When tetragonal BiAgOTe (P4/nmm) is calculated with DFT-PBEsol, the bulk modulus B0 is 76 GPa. We ran DFT-r2SCAN on cubic Sc₃HfN₄ (Pm-3m) and found that its bulk modulus B0 is 234 GPa. We ran PET-OMat-S (machine-learned potential) on tetragonal Mg₃Li₂As₂Se (P4/mmm) and found that its bulk modulus B0 is 51 GPa. When tetragonal Ni₃Co₃Fe₂ (P4mm) is calculated with SevenNet-l3i5 (machine-learned potential), the bulk modulus B0 is 147 GPa. We ran DFT-PBE on hexagonal InNbScC (P6₃mc) and found that its bulk modulus B0 is 119 GPa. When monoclinic AlInSc₂O₆ (Cm) is calculated with MACE-MPA-0 (machine-learned potential), the bulk modulus B0 is 128 GPa. We ran DFT-PBEsol on tetragonal BaNa₄S₂I₂ (P4/mmm) and found that its bulk modulus B0 is 20 GPa. We ran GFN1-xTB (tight binding) on cubic RuCo₃Si₈ (Pm-3m) and found that its bulk modulus B0 is 157 GPa. We ran PET-OMAD-S+D3(BJ) (machine-learned potential) on cubic PdRbCsBr₆ (F-43m) and found that its bulk modulus B0 is 20 GPa. When Ti2CoNiSi2 (Pmn21) is calculated with MACE-MPA-0 (machine-learned potential), the bulk modulus B0 is 175 GPa. We ran GFN1-xTB (tight binding) on orthorhombic In₃AsP₂ (Cmc2₁) and found that its bulk modulus B0 is 63 GPa. We ran PET-OMAD-S (machine-learned potential) on cubic SnRbCsI₆ (F-43m) and found that its bulk modulus B0 is 12 GPa. When trigonal InScYN₃ (P3m1) is calculated with PET-OMAD-S+D3(BJ) (machine-learned potential), the bulk modulus B0 is 187 GPa. We ran DFT-PBE on B1 zinc oxide and found that its bulk modulus B0 is 165 GPa. In experiments on ZnO (Fm-3m), the bulk modulus is 202.5 GPa (powder, 300 K, high-pressure X-ray diffraction). We ran PET-MAD-S 1.6 (machine-learned potential) on triclinic In₁₀SbP₃As₆ (P1) and found that its bulk modulus B0 is 57 GPa. We ran Stillinger-Weber (force field) on trigonal Zn₄S₃Te (P3m1) and found that its bulk modulus B0 is 107 GPa.